First-principles data

According to GGA-PBE, LaBiSe3 (Pnma) has a calculated minimum direct band gap of 1.20 eV.
According to r²SCAN, the cesium lithium magnesium iodide CsLiMgI₄ (I222) has a V/N of 45.7 Å³/atom.
Experimentally, Bi2Se3 (tetradymite type, R-3m) has a band gap of 0.28 eV. According to HSE, orthorhombic bismuth(III) selenide has a calculated minimum direct band gap of 1.53 eV.
At the GGA-PBE level, rhombohedral BFO shows a calculated minimum direct band gap of 1.07 eV.
At the r2SCAN+U level, Sr₂MnO₂(BO₃) (Ima2) shows a V/N of 12.0 Å³/atom.
At the HSE level, Cs2PtBi2 (Cmcm) shows a calculated minimum direct band gap of 0.95 eV.
At the r2SCAN+rVV10 level, the potassium gold germanide K₃AuGe₄ (Pmmn) shows a calculated VBM–CBM gap of 0.91 eV.
According to r2SCAN+U, the lithium chromium fluoride Li₄Cr₃F₁₂ (P1̄) has an enthalpy of formation of -3.07 eV atom⁻¹.
Experimentally, FeO (wüstite, Fm-3m) has a density of 5.7 g/cm³. At the B3LYP level, FeO (ferrous oxide) (C2/c) shows a calculated minimum direct band gap of 2.45 eV and a calculated density of 5.63 g cm⁻³.
According to r2SCAN+rVV10, CsEuGeS₄ (P2₁) has a V/N of 28.1 Å³/atom.
According to GGA-PBE, the lithium chromium fluoride LiCr₂F₆ (P3̄1c) has an enthalpy of formation of -2.58 eV atom⁻¹.
According to HSE, AgHg2InTe4 (I-42m) has a calculated minimum direct band gap of 0.48 eV.
According to r²SCAN, the nickel zirconium niobium telluride NiZr₂NbTe₆ (P1̄) has a calculated VBM–CBM gap of 0.00 eV.
At the r2SCAN+rVV10 level, the potassium gold selenide KAuSe (Cmcm) shows a calculated density of 6.11 g cm⁻³, an energy relative to the most stable decomposition products of -23 meV atom⁻¹ and an E_coh per atom of 3.28 eV atom⁻¹.
According to r²SCAN, the europium bismuth arsenide Eu₂BiAs (P6₃/mmc) has an enthalpy of formation of -1.13 eV atom⁻¹.
According to r2SCAN linear response, Monte Carlo, CrPaTcO6 (P312) (transition: Néel) has a T_N (linear response) of 126 K.
According to r²SCAN, the rubidium cobalt oxide RbCoO₂ (Cmce) has a magnetic moment per atom of 0.00 μB per atom.
According to r²SCAN, Th5C3H4 (Immm) has a maximum local magnetic moment of 0.05 Bohr magnetons, a net magnetization of 0.05 T, a magnitude of the spin polarisation P at the Fermi energy of 13 % and a lowest energy among non-FM spin configurations, referenced to FM of 4.5 meV per magnetic atom.
At the r2SCAN+D4 level, (C₄H₄N₂)(CNBr)₂ (C2/m) shows a calculated density of 2.08 g cm⁻³ and an energy relative to the most stable decomposition products of 459 meV atom⁻¹.
At the GGA-PBE level, TmCuSn intermetallic (F4̄3m) shows a calculated density of 8.83 g cm⁻³ and a total density of states (TDOS) at EF of 0.15 per eV per atom.
According to r2SCAN+D4, IrTeI (Pnma) has a calculated density of 9.30 g cm⁻³.
According to r2SCAN+U, Na2MnIrO6 (C2/m) has a calculated VBM–CBM gap of 0.00 eV.
At the HSE level, TmInF6 (P-6) (remark: 4f levels left out) shows a calculated VBM–CBM gap of 7.29 eV.
As measured, Ba7Ir6O19 (C2/m) has a volume of 14.58 Å³/atom (diffraction). According to r²SCAN, the barium iridium oxide Ba₇Ir₆O₁₉ (C2/m) has a V/N of 14.5 Å³/atom.
At the HSE level, the chromium molybdenum chloride CrMoCl₆ (P3̄1m) shows a maximum local magnetic moment of 2.69 Bohr magnetons, a net magnetization of 0.00 T and a lowest energy among non-FM spin configurations, referenced to FM of -107 meV per magnetic atom.
According to r²SCAN, the tungsten ruthenium boride WRuB₂ (Imm2) has an elastic shear modulus of 175 GPa and an E-modulus of 444 GPa.
At the GGA-PBE level, the magnesium beryllium nitride MgBe₅N₄ (P2₁/m) shows a calculated VBM–CBM gap of 3.56 eV.
According to r2SCAN+U, the manganese chromium oxide Mn₂Cr₅O₁₂ (Cc) has a calculated density of 4.95 g cm⁻³.
According to r²SCAN, the lithium manganese silver arsenide LiMn₂AgAs₂ (P4₂22) has a maximum altermagnetic splitting ΔE_max of 0.41 eV, an average AM spin splitting of 0.072 eV and an energy of the lowest non-altermagnetic order relative to the lowest altermagnetic order of 19.0 meV per magnetic atom.
According to r2SCAN+U, natrochalcite-type NaCo₂Mo₂O₁₀H₃ has a maximum spin polarization of the current over all directions of 0.0 %, a maximum altermagnetic splitting ΔE_max of 0.00 eV, an average AM spin splitting of 0.000 eV and an energy of the lowest non-altermagnetic order relative to the lowest altermagnetic order of -0.9 meV per magnetic atom.
At the r2SCAN+U level, the manganese iron oxide MnFeO₂ (C2/m) shows an enthalpy of formation of -1.70 eV atom⁻¹.
In experiments on Ca2Al2SiO7 (tetragonal, P-421m), the optical gap is 5.74 eV (powder, host absorption edge, undoped, diffuse reflectance). According to G0W0 with the Bethe-Salpeter equation (from r2SCAN), Ca₂Al₂SiO₇ (C2AS) (P2₁) (remark: estimated for the indirect exciton, with the direct one at 6.99 eV) has a calculated optical bandgap at the G0W0/BSE level of 6.61 eV.